crystal & space group & case & method & remark & result & lab value \\
\hline
rock-salt SnTe & Fm-3m & - & rVV10 & doubtful: the cell's symmetry or starting geometry may have kept it from a lower structure & shear modulus (Hill average) 26.69 GPa; Young's modulus (Hill average) 65.73 GPa; Poisson's ratio (Hill average) 0.231; longitudinal speed of sound in a polycrystal 3.551 km/s; transverse speed of sound in a polycrystal 2.100 km/s; elastic Debye temperature 214.2 K & shear modulus = 19.7 GPa (ultrasonic pulse echo), Young's modulus = 51.2 GPa (ultrasonic pulse echo), Poisson's ratio = 0.267 (isotropic average of measured elastic constants), longitudinal speed of sound = 3250 m/s (ultrasonic pulse echo), transverse speed of sound = 1838 m/s, Debye temperature = 130 K (approximate) \\
Mo2Fe & Fmmm & +2% uniaxial strain along [001] & EAM (force field) & - & volume 14.5 Å³/atom & - \\